NaCl-type RbH, +1.5% biaxial strain in the (001) plane | PET-MAD-S 1.6 (machine-learned potential) | volume: 27.4 Å³ per atom; vs observed: unstrained RbH (Fm-3m): volume = 27.50 Å³/atom (diffraction)
Ru2SrBaO6 in Imm2 | GGA-PBEsol (remark: doubtful) | largest spin moment on one atom: 1.140 μB
ZrHgNSb in P3m1 | GGA-PBEsol (remark: doubtful) | density of states within about 0.2 eV of the Fermi level: 0.198 states/eV per atom
Co2Fe in I4/mmm | GGA-PBEsol | density: 9.018 g/cm³ | mean distance to the nearest neighbour: 2.420 Å | lattice constant a: 2.453 Å | lattice constant c: 10.63 Å | mean distance from the Co site to its 12 nearest neighbours: 2.458 Å
GeSi5C6 in P3m1, +1.5% uniaxial strain along [11-20] | GLLB-SC | hole mass (harmonic mean over directions): 0.685 m_e
4Hb-TaSe2 in P63/mmc | PBE+D3(BJ) | volume: 20.8 Å³ per atom; vs observed: volume = 21.75 Å³/atom (diffraction)
ordered Sn0.5Si0.5O2 in P2 | SevenNet-l3i5 (machine-learned potential) | bulk modulus: 23 GPa
In3GaAlSb5 in Cm, +3% biaxial strain in the (100) plane | GGA-PBE | longest distance from Ga to its first shell of neighbours: 2.790 Å | strain normal to the (100) plane: -1.926 %
GePbCSn in R3m | rev-vdW-DF2 | formation energy: 0.81 eV per atom
defect chalcopyrite In2ZnSe4, +2% biaxial strain in the (001) plane, other dimensions held | PET-OMAD-S (machine-learned potential) | energy relative to the unstrained cell: 4.568 meV/atom | mean in-plane stress, positive in tension: 1.314 GPa
ordered W0.5Mo0.5 in P4/mmm, on the lattice of WRu | GGA-PBE | mean distance to the nearest neighbour: 2.755 Å | mean distance from the Mo site to its 12 nearest neighbours: 2.769 Å
NaCl-type SnSe, on the lattice of PbSe | GGA-PBEsol | shear modulus (Hill average): 27.45 GPa | Young's modulus (Hill average): 66.96 GPa | elastic constant C11: 103.7 GPa | elastic constant C12: 7.81 GPa | elastic constant C44: 18.56 GPa | Poisson's ratio (Hill average): 0.220; vs observed: unstrained SnSe (Pnma): shear modulus = 9.7 GPa (ultrasonic pulse echo); unstrained SnSe (α, Pnma): Young's modulus = 39 GPa, Poisson's ratio = 0.22
Ga2NAs in P3m1, +1% biaxial strain in the (10-10) plane, other dimensions held | SCAN | density of states within about 0.2 eV of the Fermi level: 0.139 states/eV per atom
PdCo in R-3m | rSCAN | density of states within about 0.2 eV of the Fermi level: 1.100 states/eV per atom | mean Fermi velocity: 3.634 10⁵ m/s | spin polarisation near the Fermi level: -76.05 % | largest spin moment on one atom: 2.106 μB; vs observed: Co0.5Pd0.5 (alloy, Fm-3m): ordered moment = 1.97 μB (for Co, magnetic diffuse neutron scattering)
CdZn3S2SeTe in Cm, +1.5% biaxial strain in the (001) plane, other dimensions held | GGA-PBEsol | computed band gap: 0.36 eV
InGaAs2 in P3m1 | GFN1-xTB (tight binding) | lowest optical phonon at the zone centre (negative if imaginary): 11.74 cm⁻¹